Simulation summary

formula	space group	case	lab value	method	remark	maximum zone-center phonon frequency (no LO-TO splitting) [cm⁻¹]
hexagonal Mo<sub>2</sub>Nb<sub>3</sub>N<sub>5</sub>	P-6m2, no. 187	-	-	PBEsol	without LO-TO splitting	609
tetragonal V<sub>4</sub>TiC<sub>4</sub>	I4/m, no. 87	-	-	PBEsol	without LO-TO splitting	757
orthorhombic HfTaZn	Ima2, no. 46	-	-	MACE-MPA-0 (machine-learned potential)	without LO-TO splitting	220
trigonal ordered Cd<sub>0.125</sub>Hg<sub>0.375</sub>Zn<sub>0.5</sub>Te	P3m1, no. 156	-	-	PBEsol	without LO-TO splitting	189
Ag4HfTe3S	Cm	-	-	PBEsol	without LO-TO splitting	349
Cr6PdPtN2	Fm-3m	+6.75% shear strain between [001] and [110]	-	PBEsol	doubtful: the cells may be in different spin or electronic states, so their differences needn't come from the stated change; without LO-TO splitting	722
open-framework Si (Si24)	-	(010) in-plane biaxial strain of -1%	unstrained Si (diamond cubic, Fd-3m): highest zone-centre phonon 520 cm⁻¹ (single crystal, micro-Raman)	EDIP (force field)	without LO-TO splitting	583
ZrWS2Te2	P3m1	-	-	rev-vdW-DF2	without LO-TO splitting	366